{"compound": "tetragonal ScCuMn2S4", "space_group": "P4/mmm", "system": "at 8 GPa", "method": "PBEsol", "density of electronic states g(E) within roughly 0.2 eV on either side of the Fermi level [states/eV per atom]": 0.581, "spin polarization near the Fermi level [%]": 33.15, "largest atomic spin magnetic moment [Bohr magnetons]": 0.989}
{"compound": "CuAg2TeS3Cl", "space_group": "Cm", "method": "PBE", "remark": "doubtful", "total (electronic + ionic) dielectric constant": 11.7}
{"compound": "trigonal Au3In2", "space_group": "P-3m1", "system": "-1% [11-20] uniaxial strain", "experimental value": "unstrained Au3In2 (P-3m1): a = 4.537, c = 5.659 Å (X-ray diffraction)", "method": "PBE", "unit cell dimension a [Å]": 4.721, "cell parameter along the c axis [Å]": 5.764, "mass per unit volume [g/cm³]": 12.38, "nearest-neighbor distance averaged over all atoms [Å]": 2.832, "d_min(In–first shell) [Å]": 2.811, "maximum first-shell bond length around indium [Å]": 3.426}
{"compound": "NaLi5P2", "space_group": "P3m1", "system": "-1% biaxial strain in the (0001) plane", "method": "PBEsol", "total (electronic + ionic) dielectric constant": 11.8}